First-principles data

crystal & symmetry & method & remark & cell volume per atom [Å^3/atom] & observed \\
\hline
Se$_{4}$Ta$_{3}$ & C2/m & GGA-PBE & - & 19.9 & - \\
HfTiZr2O8 & C222 & r²SCAN & - & 13.5 & - \\
hexagonal gallium monotelluride & - & PBE+D3 & - & 31.2 & GaTe (C2/m): volume = 29.94 Å³/atom (diffraction) \\
ordered Sc$_{0.5}$Ga$_{0.5}$N & P3m1 & PET-OMAD-S+D3(BJ) (machine-learned potential) & - & 12.5 & - \\
Cd3Pr & Fm-3m & SCAN & not the ground state & 23.8 & - \\
InAl4GaN6 & P1 & PET-MAD-S 1.6+D3(BJ) (machine-learned potential) & - & 11.2 & - \\
OSSr$_{2}$ & R$\bar{3}$m & SevenNet-0 (machine-learned potential) & - & 22.7 & - \\
CaO$_{6}$SrTi$_{2}$ & Fm$\bar{3}$m & MACE-MPA-0+D3(BJ) (machine-learned potential) & - & 11.8 & - \\
HgSSeZn & P3m1 & Stillinger-Weber (force field) & - & 24.0 & - \\
Al$_{2}$N$_{3}$Ru & Pmmn & PET-OMAD-S (machine-learned potential) & - & 8.7 & - \\
magnesium metasilicate (MgSiO$_{3}$) & C2/m & MACE-MPA-0 (machine-learned potential) & - & 9.4 & MgSiO3 (Pbca): volume = 10.39 Å³/atom (diffraction) \\
Ge$_{2}$O$_{8}$SiSn & P2/m & SevenNet-0 (machine-learned potential) & - & 10.0 & - \\
SrCu2Ge2 & I4/mmm & MACE-MPA-0 (machine-learned potential) & - & 19.1 & - \\
Mg$_{2}$O$_{3}$Zn & Immm & PET-OMAD-S (machine-learned potential) & - & 9.5 & - \\
CrVP2 & Imm2 & CHGNet 0.3.0 (machine-learned potential) & doubtful: it relaxed to a cell whose proportions differ from the given one's by over 8% & 12.7 & - \\
FeNiSi2 & P21 & PET-OMat-S (machine-learned potential) & - & 11.0 & - \\
titanium(IV) oxide(B) & - & rigid-ion Morse (force field) & doubtful: it relaxed to a cell whose proportions differ from the given one's by over 8% & 12.3 & TiO2 (P42/mnm): volume = 10.41 Å³/atom (diffraction) \\
PbCaTiRuO6 & I-4 & MACE-MPA-0 (machine-learned potential) & - & 12.2 & - \\
C$_{3}$Hf$_{2}$Ta & Immm & GGA-PBEsol & - & 11.8 & - \\
In4Al4As3PSb4 & R3m & GGA-PBE & - & 29.5 & - \\
AlAsB$_{2}$P$_{2}$ & P3m1 & GGA-PBE & - & 15.4 & - \\
AuCoCuPt & Pmm2 & SevenNet-0 (machine-learned potential) & - & 14.4 & - \\
aluminium monoxycarbide (Al$_{2}$CO) & P$\bar{6}$m2 & GGA-PBE & - & 10.7 & - \\
ordered Mo$_{0.25}$W$_{0.75}$O$_{2}$ & P$\bar{6}$m2 & PET-OMAD-S+D3(BJ) (machine-learned potential) & - & 11.3 & - \\